formula	space group	system	theory	remark	result	experimental value
Al2NbTi	Amm2	-	PBEsol	-	ΔH_f -0.4 eV atom⁻¹	-
CoFe3Ni5Pt3	Pmm2	-	PBEsol	-	magnetic moment per atom 1.2 μB per atom	-
AuIn3	C2/m	-2.25% biaxial strain parallel to (001)	PET-MAD-S 1.6 (machine-learned potential)	doubtful: it relaxed to a cell whose proportions differ from the given one's by over 8%	volume 24 Å3/atom	-
beta-Ga2O3	C2/m	-	MACE-MPA-0+D3(BJ) (machine-learned potential)	-	volume 11 Å3/atom	volume = 10.44 Å³/atom (273 K, diffraction)